Calculated properties

Formula  Symmetry  Case  Method  Remark  Result  lab value
the transition state for diffusion of H into the Si-terminated CoSi2(111) surface  -  the most weakly bound atom of an adsorbed layer of 10.1 H atoms/nm² (5 per cell), with the others left on the surface, between its most stable site on the surface and that up to 2.58 Å deep  rev-vdW-DF2  the saddle leads to a state with another adatom moved  height of the hydrogen atom over the uppermost atoms of the pristine surface -1.44 Å; nearest-neighbor H–Co distance 1.50 Å; nearest-neighbor H–Si distance 1.85 Å; minimum separation between this H and the remaining H adatoms 2.85 Å; AIM atomic charge q_H -0.36 e  -
In2IrLi  Fm-3m  -  RPBE  -  lattice constant a 6.5944 Å  a = 6.464 Å (diffraction)
dissociative electron ionisation of isolated TaCl3(OH) (products: TaCl3, OH⁺, 2 e⁻)  -  -  PBE0-D3(BJ)//ωB97X-D3(BJ)  not checked against measurements; a ground state's spin is unsure  thermochemical onset at 0 K 17.80 eV  -
amorphous Ga-Zn oxide (Ga:Zn = 2:1)  -  Ga atom (bonded to 4 O; 3.01 Å from the defect) at interstitial H (charge +1; as a hydroxyl; nearest metals Ga at 2.4 Å, Zn at 2.5 Å, Ga at 2.7 Å, Ga at 2.8 Å and Zn at 2.8 Å)  LAK on r²SCAN geometries  such values missed their lab check; a learned potential made the glass  C_Q (e²qQ/h) of ⁷¹Ga 16.5 MHz  -
wurtzite GaN  -  Ca-on-Ga substitution (Ca_Ga), in the q = -1 charge state  r2SCAN  such values missed their lab check, which had only other elements  initial-state EB(defective) − EB(pristine) for Ga 2p, averaged over 9 atoms 3.2 Å from the defect center -0.48 eV; Ga 2p XPS binding energy shift from the pristine host (initial-state approximation, one atom 3.3 Å away from the defect center) -0.46 eV  -
O(2×2)/Ru(0001) surface with hcp-site O at 1/4 ML coverage  -  O atom (in C5CrO5; bonded to C, and to Ru of the surface; one of 2 alike) of reacted Cr(CO)6 (split into C5CrO5 (on Ru) and CO (on Ru)), adsorbate coverage of 0.99 per nm²  r²SCAN on r²SCAN+rVV10 geometries  other products may be lower  net Bader charge of the oxygen atom in the ground state -1.12 e; QTAIM charge of O in the presence of the core hole, including the hole's charge -0.74 e; change in adsorbate Bader electron population from the ground state to the core-hole state (overestimates electron transfer) 0.86  -
gaseous n-C3F7OCH3  -  name: heptafluoropropyl methyl ether  binary-encounter-Bethe (BEB) theory on Hartree-Fock orbitals with an ωB97M-V threshold  not checked against measurements  electron ionization (EI) cross-section peak energy 118 eV  -
Si(111), with one H on each top Si atom, after replacing 0.9 H per nm² by Br  -  1.15 nm² cell  r²SCAN+rVV10  from a provisional projection  mean Br-Si ICOHP for added bromine bonded to 1 Si -5.96 eV; mean bromine–silicon bond order (ICOBI) for added bromine bound to 1 Si 0.88  -